Calculated properties

formula	space group	functional	remark	result	lab value
MnMo2O4	Fd-3m	r²SCAN+U	the magnetic order is undecided	largest atomic moment 4.08 μB; magnetisation 0.00 T; lead of parallel spins over the best other order -138 meV per magnetic atom	-
Co15Ni3Pb	P-3	r2SCAN meta-GGA	the magnetic order is undecided	largest atomic moment 1.99 μB; magnetisation 1.49 T; size of the spin polarisation at Fermi level 64 %; lead of parallel spins over the best other order 0.0 meV per magnetic atom	-
KGd$_3$O$_2$NBr$_3$	No. 69	r²SCAN+rVV10	-	largest atomic moment 6.83 μB; magnetisation 0.00 T; lead of parallel spins over the best other order -8 meV per magnetic atom	-
Hg$_{10}$Zn$_6$TcO$_{17}$(OH)	No. 1	r2SCAN meta-GGA	the magnetic order is undecided	largest atomic moment 1.66 μB; magnetisation 0.00 T; size of the spin polarisation at Fermi level 0.00 %; lead of parallel spins over the best other order -1 meV per magnetic atom	-
FePd3	P-3m1	r2SCAN meta-GGA	-	largest atomic moment 3.40 μB; magnetisation 0.85 T; size of the spin polarisation at Fermi level 67 %; lead of parallel spins over the best other order 19 meV per magnetic atom	FePd3 (Cu3Au type, Pm-3m): saturation moment per atom = 1 μB (approximate value); FePd3 (ordered AuCu3 type, Pm-3m): ordered moment = 2.73 μB (for Fe)
Cu$_2$NiTiO$_4$ (copper nickel titanium oxide)	No. 13	r²SCAN+U	-	largest atomic moment 1.67 μB; magnetisation 0.00 T; lead of parallel spins over the best other order -2 meV per magnetic atom	-
NiCu$_4$Ge (nickel copper germanide)	No. 129	r2SCAN meta-GGA	the magnetic order is undecided	largest atomic moment 0.27 μB; magnetisation 0.00 T; size of the spin polarisation at Fermi level 0.00 %; lead of parallel spins over the best other order 0.0 meV per magnetic atom	-
Fe$_5$Al$_3$B$_2$ (iron aluminum boride)	No. 127	r2SCAN meta-GGA	-	largest atomic moment 1.86 μB; magnetisation 0.00 T; size of the spin polarisation at Fermi level 0.00 %	-
Hg$_2$ZnMnTe$_4$ (mercury zinc manganese telluride)	No. 121	r²SCAN+rVV10	-	largest atomic moment 4.37 μB; magnetisation 0.00 T; lead of parallel spins over the best other order -12 meV per magnetic atom	-
Fe$_4$SiSb	No. 123	r2SCAN meta-GGA	-	largest atomic moment 2.62 μB; magnetisation 0.00 T; size of the spin polarisation at Fermi level 0.00 %; lead of parallel spins over the best other order -11 meV per magnetic atom	-
Mn$_6$AlSi (manganese aluminum silicide)	No. 123	r2SCAN meta-GGA	-	largest atomic moment 3.55 μB; magnetisation 0.35 T; size of the spin polarisation at Fermi level 77 %; lead of parallel spins over the best other order -195 meV per magnetic atom	-
Ce$_2$GeSi	No. 11	r2SCAN meta-GGA	-	largest atomic moment 1.10 μB; magnetisation 0.00 T; size of the spin polarisation at Fermi level 0.00 %; lead of parallel spins over the best other order -5 meV per magnetic atom	-
MgNiTi$_4$O$_{10}$ (magnesium nickel titanium oxide)	No. 51	HSE06 hybrid DFT	-	largest atomic moment 1.70 μB; magnetisation 0.00 T; lead of parallel spins over the best other order -2 meV per magnetic atom	-
intermetallic Co$_3$Ni$_2$Pt	No. 12	r2SCAN meta-GGA	-	largest atomic moment 2.01 μB; magnetisation 1.26 T; size of the spin polarisation at Fermi level 58 %; lead of parallel spins over the best other order 15 meV per magnetic atom	-
Co$_5$Ge (cobalt germanide)	No. 189	r2SCAN meta-GGA	-	largest atomic moment 1.86 μB; magnetisation 1.49 T; size of the spin polarisation at Fermi level 70 %; lead of parallel spins over the best other order 90 meV per magnetic atom	-
Na$_{17}$CaMg$_{18}$RhBi$_{17}$	No. 99	r²SCAN+rVV10	the magnetic order is undecided	largest atomic moment 0.11 μB; magnetisation 0.01 T; size of the spin polarisation at Fermi level 93 %	-